Computed values

DFT-r2SCAN predicts that Ba2SrTi3O9 (P4/mmm) has a calculated minimum vertical band gap of 2.374 eV.
HSE06@PBE predicts that ordered Ge0.375Si0.625 (Amm2) ((100) plane strained biaxially by +1%) has a calculated minimum vertical band gap of 1.066 eV.
In experiments on ZnSe (F-43m), the band gap is 2.82 eV. GW (G₀W₀@PBEsol) predicts that sphalerite ZnSe has a calculated minimum vertical band gap of 2.045 eV.
DFT-r2SCAN gives a free-standing 2D crystal of GaSe (under an in-plane biaxial strain of +1%) a calculated minimum vertical band gap of 2.299 eV.